| crystal | symmetry | system | measured | theory | result |
|---|---|---|---|---|---|
| Ba2TiSnO6 | P4mm | F substituting for O (next to 2 Sn), 16.7% F | - | DFT (PBEsol) | lattice parameter a 5.742 Å; c-axis lattice parameter 4.477 Å; average distance from the dopant site to its 2 nearest neighbors 2.238 Å; relative variation of the volume per atom 9.711 % |
| InGa3Se2S2 | Pm | - | - | PBE+D3(BJ) | lattice parameter a 9.079 Å; lattice constant b 3.754 Å; c-axis lattice parameter 11.80 Å; D_calc 4.649 g cm⁻³; average distance from each atom to its closest neighbor 2.420 Å; lattice angle β of the conventional cell 104.1 degrees |
| rhombohedral Sb₂Te₃ | R3̄m | I dopant on a Te site (I_Te) (3-fold site), 1 in 21 | - | r²SCAN+D3(BJ) | lattice parameter a 4.319 Å; average distance from the dopant site to its 3 nearest neighbors 3.252 Å; relative variation of the volume per atom 0.488 % |
| rutile VO2 | P42/mnm | Cl substituting for O, 1 in 16 | - | DFT (PBEsol) | lattice parameter a 4.606 Å; c-axis lattice parameter 2.849 Å; average distance from the dopant site to its 3 nearest neighbors 2.333 Å; relative variation of the volume per atom 4.456 % |
| Pt₂Pd₄Si₃ | Amm2 | - | - | DFT (PBEsol) | lattice parameter a 3.553 Å; lattice constant b 11.14 Å; c-axis lattice parameter 6.411 Å |
| VTaC₂ | P4/mmm | - | - | DFT (PBE) | lattice parameter a 3.081 Å; c-axis lattice parameter 4.333 Å; D_calc 10.33 g cm⁻³; average distance from each atom to its closest neighbor 2.167 Å; smallest interatomic separation 2.167 Å |
| InAl₂P₃ | P3m1 | Cd dopant on an In site (Cd_In), under -2.4% of biaxial strain in the (0001) plane ({111} on the underlying cubic axes), 1 in 4 | - | DFT (PBEsol) | lattice parameter a 3.866 Å; c-axis lattice parameter 9.903 Å; average distance from the dopant site to its 4 nearest neighbors 2.483 Å; relative variation of the volume per atom 0.487 % |
| PbMgSe2 | R-3m | - | - | r2SCAN meta-GGA | lattice parameter a 4.097 Å; c-axis lattice parameter 20.56 Å; D_calc 6.494 g cm⁻³; average distance from each atom to its closest neighbor 2.857 Å; smallest interatomic separation 2.786 Å |
| NiAs-type PtSb | - | Ga dopant on a Pt site (Ga_Pt), 1 in 16 | - | DFT (PBE) | lattice parameter a 4.243 Å; c-axis lattice parameter 5.542 Å; average distance from the dopant site to its 8 nearest neighbors 2.838 Å; relative variation of the volume per atom 0.835 % |
| Sr2NCl | R-3m | - | a = 3.889, c = 20.898 Å (diffraction) | DFT (PBE) | lattice parameter a 3.915 Å; c-axis lattice parameter 21.33 Å |
| Ag₄OS | P4̄3m | - | - | DFT (PBEsol) | lattice parameter a 5.000 Å |
| CoAl₂ | P3̄m1 | Ga dopant on an Al site (Ga_Al), 5.56% Ga | - | DFT (PBEsol) | lattice parameter a 2.759 Å; c-axis lattice parameter 6.061 Å; average distance from the dopant site to its 3 nearest neighbors 2.449 Å; relative variation of the volume per atom 0.027 % |
| Bi2Sb2S3Se3 | Cm | - | - | PBE+D3(BJ) | lattice parameter a 6.954 Å; lattice constant b 4.015 Å; c-axis lattice parameter 18.68 Å |
| tr3-CaSi₂ | - | - | a = 3.825, c = 15.882 Å (3-layer polytype, powder X-ray diffraction); CaSi2 (C12, R-3m): density = 2.5 g/cm³ | r2SCAN meta-GGA | lattice parameter a 3.836 Å; c-axis lattice parameter 15.85 Å; D_calc 2.374 g cm⁻³; average distance from each atom to its closest neighbor 2.640 Å; smallest interatomic separation 2.413 Å |
| antiperovskite Y₃TlC | Pm3̄m | - | - | DFT (PBEsol) | lattice parameter a 4.862 Å |
| GaAl3N4 | P3m1 | C substituting for N (site 2 of 4), under +3% of biaxial strain in the (0001) plane, 1 in 16 | - | DFT (PBEsol) | lattice parameter a 3.224 Å; c-axis lattice parameter 9.953 Å; average distance from the dopant site to its 4 nearest neighbors 1.978 Å; relative variation of the volume per atom 0.501 % |
| C16 Al₂Cu | - | - | a = 6.06, c = 4.876 Å (powder XRD), density = 4.36 g/cm³ (θ) | DFT (PBEsol) | lattice parameter a 5.989 Å; c-axis lattice parameter 4.827 Å; D_calc 4.509 g cm⁻³; average distance from each atom to its closest neighbor 2.508 Å; smallest interatomic separation 2.413 Å |
| ordered Zr₀.₅Ti₀.₅Si₂ | F222 | - | - | DFT (PBE) | lattice parameter a 4.972 Å; lattice constant b 8.512 Å; c-axis lattice parameter 8.794 Å; D_calc 4.487 g cm⁻³; average distance from each atom to its closest neighbor 2.607 Å; smallest interatomic separation 2.589 Å |
| LaYNb₂O₈ | C2 | - | - | DFT (PBEsol) | lattice parameter a 7.112 Å; lattice constant b 11.15 Å; c-axis lattice parameter 5.107 Å; lattice angle β of the conventional cell 130.6 degrees |
| Cs | - | (110) slab, about 8 Å thick | - | DFT (PBEsol) | lattice parameter a 5.371 Å; lattice constant b 7.596 Å; average distance from each atom to its closest neighbor 5.365 Å; separation of the outermost nuclei along the surface normal 5.363 Å |
| BaThBr₆ | Pmma | La dopant on a Th site (La_Th), 1 in 4 | - | r²SCAN+D3(BJ) | lattice parameter a 9.502 Å; lattice constant b 4.528 Å; c-axis lattice parameter 11.72 Å; average distance from the dopant site to its 9 nearest neighbors 3.160 Å; relative variation of the volume per atom 0.700 % |
| HfZrCN | R3m | - | - | DFT (PBEsol) | lattice parameter a 3.241 Å; c-axis lattice parameter 15.90 Å; D_calc 10.19 g cm⁻³; average distance from each atom to its closest neighbor 2.282 Å; smallest interatomic separation 2.273 Å |
| L12 MnPt₃ | - | Cr dopant on a Mn site (Cr_Mn), 1 in 8 | - | DFT (PBE) | lattice parameter a 3.926 Å; average distance from the dopant site to its 12 nearest neighbors 2.766 Å; relative variation of the volume per atom -0.121 % |
| tetragonal BaTiO3 | P4mm | - | a = 3.99, c = 4.03 Å (tetragonal perovskite), density = 6.02 g/cm³ (perovskite) | DFT (PBEsol) | lattice parameter a 3.955 Å; c-axis lattice parameter 4.044 Å; D_calc 6.120 g cm⁻³; average distance from each atom to its closest neighbor 2.084 Å; mean nearest-neighbour (NN) distance of barium for a coordination number of 12 2.819 Å |
| ordered Bi₂S₀.₅Se₂.₅ | - | Sn dopant on a Bi site (Sn_Bi) (site 2 of 4) in a sheet, 1 in 8 | - | DFT (PBEsol) | lattice parameter a 4.078 Å; lattice constant b 7.060 Å; separation of the outermost nuclei along the surface normal 7.044 Å; average distance from the dopant site to its 6 nearest neighbors 2.833 Å; ΔA_atom/A_atom -0.634 % |
| ordered Ge₀.₅Sn₀.₅O₂ | Cmmm | Bi dopant on a Ge site (Bi_Ge), 1 in 4 | - | r2SCAN meta-GGA | lattice parameter a 6.615 Å; lattice constant b 6.630 Å; c-axis lattice parameter 3.119 Å; average distance from the dopant site to its 6 nearest neighbors 2.168 Å; relative variation of the volume per atom 6.837 % |
| MgSn₂O₃ | P2₁/m | - | - | PBE+D3(BJ) | lattice parameter a 4.238 Å; lattice constant b 4.000 Å; c-axis lattice parameter 10.70 Å |
| Sr₂ZrSnO₆ | I4/m | - | - | DFT (PBEsol) | lattice parameter a 5.720 Å; c-axis lattice parameter 8.258 Å |
| Hf4Co7Ge6 | Im-3m | - | - | DFT (PBEsol) | lattice parameter a 7.759 Å |
| Al₅GaN₆ | P31m | C dopant on a N site (C_N) (site 2 of 3), 16.7% C | - | DFT (PBE) | lattice parameter a 5.517 Å; c-axis lattice parameter 5.078 Å; average distance from the dopant site to its 4 nearest neighbors 1.983 Å; relative variation of the volume per atom 3.119 % |
| HfZrGe₂O₈ | I4̄ | N dopant on an O site (N_O) (site 1 of 2), 1 in 16 | - | DFT (PBEsol) | lattice parameter a 4.885 Å; c-axis lattice parameter 10.53 Å; average distance from the dopant atom to the nearest neighboring atom 1.836 Å; relative variation of the volume per atom 0.837 % |
| Ca3GeO | Imma | - | a = 6.69, b = 9.45, c = 6.69 Å (powder X-ray diffraction, on the paper's own axes) | DFT (PBEsol) | lattice parameter a 6.606 Å; lattice constant b 9.351 Å; c-axis lattice parameter 6.637 Å; D_calc 3.384 g cm⁻³; average distance from each atom to its closest neighbor 2.489 Å; mean nearest-neighbour (NN) distance of germanium for a coordination number of 12 3.314 Å |